Formula, Symmetry, Case, Functional, Result, observed
Zr6CN4O, C2, +1.5% biaxial strain in the (001) plane, HSE06, "density of states within about 0.4 eV of the Fermi level 0.243 states/eV per atom; energy relative to the unstrained cell 8.003 meV/atom; mean in-plane stress, positive in tension 6.924 GPa", -
C10H10Br4, "P21/c, monoclinic", at 6 gigapascals, HISS, calculated band gap 3.85 eV, -
LiLa2RuO6, C2/m, -, HLE16, largest spin moment on one atom 2.067 μB, "LiLa2RuO6 (P21/c): ordered moment 2.2 μB (for Ru, give or take 0.2, by neutron diffraction)"
MnB, "Cmcm, orthorhombic", (001) in-plane biaxial strain of +2%, LDA, density of states within about 0.2 eV of the Fermi level 0.784 states/eV per atom; mean Fermi velocity 2.389 10⁵ m/s; spin polarisation near the Fermi level 25.10 %; largest spin moment on one atom 1.592 μB, -
Ga4AsTe3, "Cmmm, orthorhombic", -, PBEsol, volume 22.8 Å³ per atom, -
C14H12O8S4, "P-1, triclinic", at 4.5 gigapascals, r2SCAN+D3(BJ), volume 8.9 Å³ per atom, "C14H12O8S4 (P-1) at ambient pressure: volume 11.43 Å³/atom (100 K, diffraction)"
FeSeO, "P21/c, monoclinic", (100) in-plane biaxial strain of +2.4%, TPSS, calculated band gap 0.68 eV, -
ZnGa5, "Cmmm, orthorhombic", -, vdW-DF3-opt1, calculated band gap 0.00 eV, -
IrB2, "Pmmn, orthorhombic", at 20 gigapascals, TPSS, density of states within about 0.2 eV of the Fermi level 0.275 states/eV per atom, -
CaLaAu2Pb2, P-3m1, -, LDA, density of states within about 0.2 eV of the Fermi level 0.431 states/eV per atom, -
alpha-PbO2-type GeO2, "Pbcn, orthorhombic", -, r2SCAN+D3(BJ), volume 9.1 Å³ per atom, GeO2 (P42/mnm): volume 9.21 Å³/atom (diffraction)
BaLaTi2O6, P4/mmm, at 15 GPa, PBEsol+DMFT, largest lasting moment of a d shell in the paramagnet 0.165 μB; largest instantaneous moment of a d shell 1.260 μB; mass enhancement of the quasiparticles 1.320, -